compound & space group & system & functional & remark & volume [Å³ per atom] & measured \\
\hline
ZrSSe & C2/m & +1.5% uniaxial strain along [010] & PET-OMat-S+D3(BJ) (machine-learned potential) & - & 23 & - \\
Cr1 Mo2 N6 Zr3 & P3m1 & - & PBEsol & not the ground state & 11 & - \\
ScAlSiO & R-3m & - & r2SCAN & - & 16 & - \\
4H-Ge & - & biaxial ε∥ = +2.25%, (0001) plane & GFN1-xTB (tight binding) & - & 25 & unstrained Ge (Fd-3m): volume 22.64 Å³/atom (298 K, diffraction) \\